First-principles data

Q: What does HSE06@PBE give for Ca2Mg4SbBi3 [No. 8]?
A: The calculated electronic band gap is 1.29 eV.

Q: What does HSE06 give for Ba2FeNbO6 [I4/mmm]?
A: The calculated electronic band gap is 2.60 eV.

Task: estimate the PBE+D4 result for In3GaSe3S [P3m1] (+3% biaxial strain in the (0001) plane, other dimensions held) (remark: doubtful: the gap is so narrow that the bands may be crossed or inverted).
Answer: calculated electronic band gap 0.04 eV

Q: What does HSE06 give for Mg3CdO4 [No. 221] (+2% biaxial strain in the (110) plane, other dimensions held)?
A: The calculated electronic band gap is 2.50 eV.

Task: estimate the PBEsol result for SnGe2Se2Te [No. 164].
Answer: calculated electronic band gap 0.00 eV

Q: What does PBEsol give for ScF3 [R-3c]?
A: The calculated electronic band gap is 6.23 eV.

Q: What does PBEsol give for VW2NbC4 [No. 25] (at 5 GPa)?
A: The calculated electronic band gap is 0.00 eV.

Q: What does PBE give for RuCoPtIr [P4mm]?
A: The calculated electronic band gap is 0.00 eV.

Q: What does GLLB-SC give for In2GaAlN4 [No. 39]?
A: The calculated electronic band gap is 1.76 eV.

Experimentally, ZrGeTe4 (Cmc21) has a band gap of 0.5 eV (photoresponse onset).
Task: estimate the r2SCAN+rVV10 result for ZrGeTe4 [No. 36].
Answer: calculated electronic band gap 0.56 eV

When AlPO4 (phase not stated) is measured, the optical gap is 8.1 eV.
Task: estimate the WC result for berlinite (aluminium orthophosphate) [No. 152].
Answer: calculated electronic band gap 5.77 eV

Q: What does PBE0 give for SnHfO4 [No. 65]?
A: The calculated electronic band gap is 4.78 eV.